DFT (r2SCAN) predicts that BaSrCa2S4 in Cmmm has a density of 3.330 g/cm³, a mean distance to the nearest neighbour of 2.970 Å, a lattice constant a of 8.497 Å, a lattice constant b of 11.99 Å, a lattice constant c of 4.241 Å and a mean distance from Sr to its 6 nearest neighbours of 2.941 Å. DFT (r2SCAN) predicts that SrCaLa2Pd4As4 in C2/m has a density of 6.953 g/cm³, a mean distance to the nearest neighbour of 2.731 Å, a lattice constant a of 18.25 Å, a lattice constant b of 4.322 Å, a lattice constant c of 7.512 Å and a β of the conventional cell of 114.2 °. DFT (r2SCAN) predicts that rhombohedral nickel subsulfide has a density of 6.074 g/cm³, a mean distance to the nearest neighbour of 2.237 Å, a lattice constant a of 5.677 Å, a lattice constant c of 7.059 Å and a mean distance from the Ni site to its 8 nearest neighbours of 2.370 Å. In the lab, it shows a density of 5.867 g/cm³ (rhombohedral, 300 K) and a = 5.741, c = 7.139 Å. DFT (r2SCAN) predicts that Rh3Nb in Pm-3m, no. 221 (-1.5% biaxial strain in the (110) plane) has a density of 11.77 g/cm³, a mean distance to the nearest neighbour of 2.693 Å, a shortest distance from Rh to its first shell of neighbours of 2.693 Å, a longest distance from Rh to its first shell of neighbours of 2.761 Å and a strain normal to the (110) plane of 0.998 %. DFT (r2SCAN) predicts that Sr2Mg2HfScPd4 in C222 has a density of 6.333 g/cm³, a mean distance to the nearest neighbour of 2.826 Å, a lattice constant a of 6.204 Å, a lattice constant b of 11.91 Å, a lattice constant c of 6.197 Å and a mean distance from the Pd site to its 5 nearest neighbours of 2.723 Å. DFT (r2SCAN) predicts that Ti2Ta4C3 in P31m, no. 157 has a density of 11.66 g/cm³, a mean distance to the nearest neighbour of 2.163 Å, a lattice constant a of 5.347 Å, a lattice constant c of 4.921 Å and a mean distance from the Ti site to its 3 nearest neighbours of 2.154 Å. DFT (r2SCAN) predicts that Co3FeCr2Ta6 in Immm, no. 71 has a density of 13.62 g/cm³, a mean distance to the nearest neighbour of 2.648 Å, a lattice constant a of 4.350 Å, a lattice constant b of 6.120 Å, a lattice constant c of 13.03 Å and a mean distance from the Fe site to its 8 nearest neighbours of 2.664 Å. DFT (r2SCAN) gives lithium tetrafluoroaluminate in Cmmm, no. 65 a density of 3.165 g/cm³, a mean distance to the nearest neighbour of 1.820 Å, a lattice constant a of 6.155 Å, a lattice constant c of 2.849 Å and a mean distance from the Al site to its 6 nearest neighbours of 1.822 Å. DFT (r2SCAN) predicts that AlZnCu4TiSc in P4/mmm, no. 123 has a density of 6.590 g/cm³, a mean distance to the nearest neighbour of 2.594 Å, a lattice constant a of 4.244 Å, a lattice constant c of 6.146 Å and a mean distance from the Zn site to its 8 nearest neighbours of 2.676 Å. DFT (r2SCAN) gives InGa3AlN5 in R3m a density of 5.834 g/cm³, a mean distance to the nearest neighbour of 1.943 Å, a lattice constant a of 3.227 Å, a lattice constant c of 39.87 Å and a mean distance from the N site to its 4 nearest neighbours of 1.984 Å. DFT (r2SCAN) predicts that ScInS3 in P21/m has a density of 3.647 g/cm³, a mean distance to the nearest neighbour of 2.507 Å, a lattice constant a of 6.471 Å, a lattice constant b of 3.852 Å, a lattice constant c of 9.444 Å and a β of the conventional cell of 98.07 °. r2SCAN+rVV10 gives MoWTe3Se in Cm, no. 8 a density of 8.402 g/cm³, a mean distance to the nearest neighbour of 2.662 Å and a mean distance from Te to its 3 nearest neighbours of 2.715 Å. DFT (r2SCAN) gives CaMg3 in I4/mmm, no. 139 a density of 1.742 g/cm³, a mean distance to the nearest neighbour of 3.334 Å, a lattice constant a of 4.762 Å, a lattice constant c of 19.00 Å and a mean distance from the Ca site to its 14 nearest neighbours of 3.557 Å. DFT (r2SCAN) predicts that SnMo2C in P-6m2, no. 187 has a density of 9.238 g/cm³, a mean distance to the nearest neighbour of 2.373 Å, a lattice constant a of 3.032 Å, a lattice constant c of 7.283 Å and a mean distance from the Sn site to its 12 nearest neighbours of 2.967 Å. DFT (r2SCAN) gives Ni2YSiP in I4mm, no. 107 a density of 6.166 g/cm³, a mean distance to the nearest neighbour of 2.418 Å, a lattice constant a of 3.888 Å, a lattice constant c of 9.456 Å and a mean distance from the Ni site to its 4 nearest neighbours of 2.278 Å. DFT (r2SCAN) gives Al2Ga3InAs6 in Pmm2, no. 25 a density of 4.833 g/cm³, a mean distance to the nearest neighbour of 2.468 Å, a lattice constant a of 4.061 Å, a lattice constant b of 12.20 Å, a lattice constant c of 5.740 Å and a mean distance from the As site to its 4 nearest neighbours of 2.489 Å. hybrid DFT (HSE06) gives BaSrPb2Sb2O in Imm2 a density of 6.969 g/cm³, a mean distance to the nearest neighbour of 2.797 Å, a lattice constant a of 4.842 Å, a lattice constant b of 5.080 Å, a lattice constant c of 17.41 Å and a mean distance from Sr to its nearest neighbour of 2.464 Å. DFT (r2SCAN) predicts that Al7Pt in P2/m, no. 10 has a density of 5.167 g/cm³, a mean distance to the nearest neighbour of 2.744 Å, a lattice constant a of 4.765 Å, a lattice constant b of 2.848 Å, a lattice constant c of 9.238 Å and a β of the conventional cell of 100.1 °. DFT (r2SCAN) gives La2MgCd in P4/mmm a density of 5.579 g/cm³, a mean distance to the nearest neighbour of 3.415 Å, a lattice constant a of 3.963 Å, a lattice constant c of 7.857 Å and a mean distance from the Mg site to its 8 nearest neighbours of 3.436 Å. hybrid DFT (HSE06) predicts that Ca2SrBaS8 in P2, no. 3 has a density of 3.014 g/cm³, a mean distance to the nearest neighbour of 2.402 Å, a lattice constant a of 8.673 Å, a lattice constant b of 4.579 Å, a lattice constant c of 8.843 Å and a β of the conventional cell of 118.2 °. DFT (r2SCAN) predicts that Al2MgBa2O6 in R-3m, no. 166 has a density of 4.606 g/cm³, a mean distance to the nearest neighbour of 1.920 Å, a lattice constant a of 5.777 Å, a lattice constant c of 16.80 Å and a mean distance from Al to its 3 nearest neighbours of 1.689 Å. DFT (r2SCAN) gives Ag2ZnPbTe4 in I-42m a density of 6.279 g/cm³, a mean distance to the nearest neighbour of 2.721 Å, a lattice constant a of 6.379 Å, a lattice constant c of 12.98 Å and a mean distance from the Zn site to its 4 nearest neighbours of 2.660 Å. DFT (PBEsol) predicts that MoTa5Ti2 in I4/mmm, no. 139 has a density of 13.44 g/cm³, a mean distance to the nearest neighbour of 2.802 Å, a lattice constant a of 6.486 Å, a lattice constant c of 6.439 Å and a mean distance from the Mo site to its 8 nearest neighbours of 2.802 Å. DFT (r2SCAN) gives PbSnGe7Si in Cm, no. 8 a density of 5.667 g/cm³, a mean distance to the nearest neighbour of 2.496 Å, a lattice constant a of 21.55 Å, a lattice constant b of 4.136 Å, a lattice constant c of 5.896 Å and a β of the conventional cell of 105.9 °.